DFT results

When a (110)-oriented film of Al3Ni2Mn (roughly 8 Å in thickness, outermost Al sites occupied by Zn) is calculated with HSE06 hybrid DFT (remark: doubtful), the spin polarisation near the Fermi level is -21.96 %.
When Ge substituting for Al in NiAl2O4 (Fd-3m) (1 in 16) is calculated with r2SCAN meta-GGA (remark: doubtful: the run may have ended in a false, metastable or unconverged electronic or spin state), the spin polarisation near the Fermi level is -100 %.
When the (110) surface of ScFeAl2 (P4/mmm) (4.1 Å film) is calculated with DFT (PBEsol) (remark: doubtful), the spin polarisation near the Fermi level is -46.26 %.
We ran vdW-DF2 on Co3Ti2Sc (101) (No. 123) (11.3 Å thin film) (remark: doubtful: the cells may be in different spin or electronic states, so their differences needn't come from the stated change) and found that its spin polarisation near the Fermi level is -3.11 %.
We ran r2SCAN meta-GGA on Cr6ScGe6 (10-11) (No. 191) (7.6 Å thin film) (remark: doubtful) and found that its spin polarisation near the Fermi level is -8.38 % and its largest spin moment on one atom is 3.072 μB.
When Mo substituting for W in WIrO6 (Fm-3m) (1 in 4) is calculated with r2SCAN+rVV10 (remark: doubtful), the spin polarisation near the Fermi level is 20.22 %, the net spin moment of the cell is 5.195 μB and the largest spin moment on one atom is 0.532 μB.
We ran r2SCAN meta-GGA on Al3Ag3Co (No. 160) (remark: doubtful) and found that its spin polarisation near the Fermi level is -16.63 %.
We ran r2SCAN+rVV10 on AlCo2Ir (110) (No. 123) (7.4 Å thin film) and found that its spin polarisation near the Fermi level is -47.27 % and its largest spin moment on one atom is 1.894 μB.
In the lab, Ba2NiOsO6 (Fm-3m) shows an ordered moment of 2.13 μB (for Ni, 5 K, neutron powder diffraction in 45 kOe). We ran HSE06 hybrid DFT on Ba2NiOsO6 (Fm-3m) and found that its spin polarisation near the Fermi level is 100 % and its largest spin moment on one atom is 1.791 μB.
When Au3Mn (0001) (No. 194) (4.7 Å thin film) is calculated with HSE06 hybrid DFT (remark: not the ground state; doubtful), the spin polarisation near the Fermi level is -2.92 %.
Experiment gives MgCe (Pm-3m) an ordered moment of 1.85 μB (CsCl type, for Ce, 4.2 K). When MgCe (Pm-3m) is calculated with DFT-LDA (remark: doubtful), the spin polarisation near the Fermi level is 60.28 % and the largest spin moment on one atom is 0.417 μB.
We ran HSE06 hybrid DFT on a Cl_O center in rhombohedral vanadium(III) oxide (1 in every 24 substituted) and found that its spin polarisation near the Fermi level is 99.95 %, its net spin moment of the cell is 33 μB and its largest spin moment on one atom is 1.728 μB.
We ran r2SCAN+rVV10 on a Hf_Ta center in Pd6VTa (No. 123) (1 in every 4 substituted) (remark: doubtful: the average over energy may be far from the value at the Fermi level itself, and can even change the other way) and found that its spin polarisation near the Fermi level is 69.86 %.
We ran HSE06 hybrid DFT on Co substituting for Au (next to 4 Ag, 2 Au and 6 Zn) in Au5Ag2Zn5 (C2/m) (1 in 15) and found that its spin polarisation near the Fermi level is -0.66 %, its net spin moment of the cell is 1.888 μB and its largest spin moment on one atom is 2.021 μB.
When L21 SnPd2Tb (110) (4.7 Å thin film) is calculated with DFT (PBEsol), the spin polarisation near the Fermi level is -74.11 % and the largest spin moment on one atom is 5.705 μB.
When a (001)-oriented film of Cu8AgPt3 (approximately 13 Å thick, {111} in cubic notation, with nickel replacing the outermost copper) is calculated with HSE06 hybrid DFT, the spin polarisation near the Fermi level is -1.70 %.
We ran DFT (PBEsol) on Co3Rh (0001) (No. 194) (6.1 Å thin film) (remark: doubtful) and found that its spin polarisation near the Fermi level is -47.47 %.
When a Gd_La center in Cu2La2O5 (No. 55) (1 in every 8 substituted) is calculated with r2SCAN meta-GGA, the spin polarisation near the Fermi level is 14.51 % and the largest spin moment on one atom is 6.927 μB.
When a Zr_Nb center in WNbTiO8 (No. 38) (1 in every 4 substituted) is calculated with r2SCAN meta-GGA, the spin polarisation near the Fermi level is -59.84 %.
When a neutral V_Ga center (site 1 of 4) in Ga10NiCe2 (No. 139) (supercell of 26 atoms) is calculated with DFT (PBEsol) (remark: doubtful), the spin polarisation near the Fermi level is 45.47 % and the net spin moment of the cell is 2.439 μB.
We ran r2SCAN+rVV10 on Cr2MnTeO8 (No. 65) (remark: not the ground state; doubtful: the average over energy may be far from the value at the Fermi level itself, and can even change the other way) and found that its spin polarisation near the Fermi level is 89.72 %.
When a (010)-oriented film of Ni3Co2As2 (roughly 11 angstroms thick, using the ordered phase's crystallographic axes, outermost cobalt atoms replaced by manganese) is calculated with HSE06 hybrid DFT, the spin polarisation near the Fermi level is 15.56 % and the largest spin moment on one atom is 4.066 μB.
We ran r2SCAN meta-GGA on a neutral Sc_i center in SnFe2ScO6 (No. 146) (supercell of 40 atoms) and found that its spin polarisation near the Fermi level is 7.27 % and its largest spin moment on one atom is 3.586 μB.
We ran r2SCAN+rVV10 on a Nb_Sr center in perovskite strontium ferrate(IV) (1 in every 8 substituted) (remark: doubtful) and found that its spin polarisation near the Fermi level is 0.39 %.
We ran r2SCAN+rVV10 on MoNb2SnS8 (No. 156) and found that its spin polarisation near the Fermi level is -38.62 % and its largest spin moment on one atom is 0.477 μB.
We ran DFT (PBEsol) on Ni3CoYb2Si4 (No. 21) and found that its spin polarisation near the Fermi level is 1.49 %, its largest spin moment on one atom is 0.368 μB and its energy of mixing from YbNi2Si2 and YbCo2Si2 in the I4/mmm structure is 9.499 meV/atom.
When Ru substituting for Co (site 2 of 3) in YbCo3 (R-3m) (11.1% Ru) is calculated with DFT (PBEsol), the spin polarisation near the Fermi level is -50.87 % and the largest spin moment on one atom is 1.645 μB.
When a Ga_Al center in AlCu2Co2 (No. 166) (1 in every 7 substituted) is calculated with vdW-DF2, the spin polarisation near the Fermi level is -33.67 % and the largest spin moment on one atom is 1.012 μB.
When Mo substituting for Ru (site 4 of 5) in Ru5Co3 (P3m1) (20% Mo) is calculated with OFR2 (remark: doubtful: the run may have ended in a false, metastable or unconverged electronic or spin state), the spin polarisation near the Fermi level is -10.46 % and the net spin moment of the cell is 2.909 μB.
When a Sc_Ti center in NiCo3Ti2 (No. 166) (1 in every 8 substituted) is calculated with DFT (PBEsol), the spin polarisation near the Fermi level is -15.89 %, the net spin moment of the cell is 5.787 μB and the largest spin moment on one atom is 0.584 μB.
When AlAg3Cu2Co2 (No. 99) is calculated with DFT (PBEsol) (remark: doubtful), the spin polarisation near the Fermi level is -35.50 %.
We ran HSE06 hybrid DFT on the (110) surface of MnFe2Co3 (P4/mmm) (8.0 Å film) (remark: doubtful) and found that its spin polarisation near the Fermi level is 8.57 %.